DFT results

Nd4FeIn (F-43m)
functional: DFT-PBE
volume: 27.9 Å³ per atom

Bi2ScAlO6 (P4/mmm)
functional: SevenNet-l3i5 (machine-learned potential)
formation energy: -2.00 eV per atom

InScS3, ultrathin sheet, in the BiScS3 lattice
functional: DFT-PBEsol
calculated smallest direct gap: 1.131 eV

TiTaSi2 (Immm), +2% biaxial strain in the (010) plane
functional: DFT-PBE
longest distance from Si to its first shell of neighbours: 2.964 Å
strain normal to the (010) plane: -1.921 %

WMoO6 (Pmm2), at p = 20 GPa
functional: DFT-PBE
remark: doubtful
shortest distance from W to its first shell of neighbours: 1.764 Å

cesium lead triiodide (Pm-3m)
functional: DFT-PBE
formation energy: -1.19 eV per atom
lab value: CsPbI3 (Pnma): formation enthalpy = -1.117 eV/atom (solution calorimetry in DMSO)

magnesium selenate (Cmcm)
functional: RPBE
volume: 13.4 Å³ per atom

hafnia (C2/m)
functional: DFT-PBEsol
formation energy: -3.55 eV per atom
lab value: HfO2 (phase not stated): formation enthalpy = -1094 kJ/mol